Simulation summary

r2SCAN meta-GGA gives monoclinic PrAsO3 (1 1 0) (No. 11) a surface energy of 0.62 J/m2.

the study of doping limits (r2SCAN+rVV10, against HSE06's band edges) gives orthorhombic ordered Ga0.2Al0.8Sb (No. 44) a n-type doping limit below the conduction-band bottom of 0.07 eV, a p-type doping limit above the valence-band top of -0.56 eV and a lower doping limit of -0.56 eV.

r2SCAN meta-GGA gives orthorhombic CaNiAl4 (No. 63) a density of 3.29 g/cm³, an energy above competing phases of 25 meV/atom, a cohesive energy of 3.95 eV/atom and a states at Fermi level of 0.30 per eV per atom.

r2SCAN meta-GGA gives orthorhombic SrAg2GeS4 (1 0 0) (No. 23) (remark: perhaps lowered by a distortion) a surface energy of 0.32 J/m2.

r2SCAN+rVV10 gives tetragonal AgMg2GaS4 (1 1 0) (No. 121) a surface energy of 0.71 J/m2.

HSE06 hybrid DFT gives Mg7ZnAl8O8N8 (P1) a calculated band gap of 4.21 eV.

r2SCAN+U gives rhombohedral Mn3WO6 (No. 146) a largest atomic moment of 4.19 μB, a magnetisation of 0.51 T and a lead of parallel spins over the best other order of -33 meV per magnetic atom. Experimentally, Mn3WO6 (R3) has an ordered moment of 4.4 μB (Ni3TeO6-type, for Mn, 5 K, neutron powder diffraction).

r2SCAN meta-GGA gives rhombohedral Ta3C2 (No. 166) (NSP calculation) a density of 14.78 g/cm³, a cohesive energy of 8.53 eV/atom and a states at Fermi level of 0.22 per eV per atom.

r2SCAN+rVV10 predicts that thortveitite-type Sc2Ge2O7 has a bulk modulus of 156 GPa.

the study of a defect (r2SCAN+rVV10, against HSE06's band edges) predicts that Sn on Se's site in cinnabar-type HgSe (P3221) has a defect's formation energy in mid-gap, under the growth that favours it of 1.77 eV.

r2SCAN meta-GGA gives Y4Al3Si (Imm2) a bulk modulus of 72 GPa.

r2SCAN+rVV10 predicts that Cd2SnGeAs4 (I-4) has an elongation of the equilibrium shape of 1, a flatness of the equilibrium shape of 1.01, a share of the equilibrium shape on its main form of face of 33 %, a mean surface energy of the equilibrium shape of 0.73 J/m², a formation energy of a 5 nm particle of -0.004 eV per atom and a sphericity of the equilibrium shape of 0.96.

r2SCAN meta-GGA predicts that hexagonal ScF3 (No. 191) has a shear modulus of 37 GPa and a Young's modulus of 94 GPa.

RPBE gives the (010) surface of GdNiO3 (Pnma) (slab: large) an adsorption energy of Cl by RPBE of -1.04 eV.

DFT (PBEsol) gives ε1-Cu3Ge (No. 59) a bulk modulus of 149 GPa.

r2SCAN+rVV10 predicts that monoclinic Cu2CdGeTe3S (No. 8) has a calculated band gap of 0.21 eV.

the study of a defect (r2SCAN+rVV10, against HSE06's band edges) gives Sr substituting for Bi (Sr_Bi) in trigonal Bi4As2Se3 (No. 164) a defect's formation energy in mid-gap, under the growth that favours it of 1.04 eV and a defect's formation energy in mid-gap on its cheapest site, under the growth that favours it of 1.04 eV.

G0W0 with spin-orbit coupling gives cubic Sr3B2N4 (No. 221) a calculated band gap of 3.73 eV.

HSE06 hybrid DFT gives monoclinic CsLaMo2O8 (No. 15) a volume of 15.0 Å³/atom.

r2SCAN meta-GGA predicts that tetragonal ordered Ta0.125Nb0.875 (3 1 4) (No. 139) has a surface energy of 2.57 J/m2.

r2SCAN meta-GGA gives monoclinic Sc2Co3Si5 (No. 15) a volume of 13.5 Å³/atom.

r2SCAN meta-GGA gives a neutral Se vacancy (V_Se) in orthorhombic BiCuPdSe3 (No. 19) (Se-rich growth conditions) a formation energy of 1.99 eV.

r2SCAN meta-GGA predicts that monoclinic Ba8TiW16O51(TeO3)7 (No. 8) has a volume of 14.9 Å³/atom.

r2SCAN meta-GGA predicts that cubic Li2CuGe (No. 216) has a volume of 12.9 Å³/atom.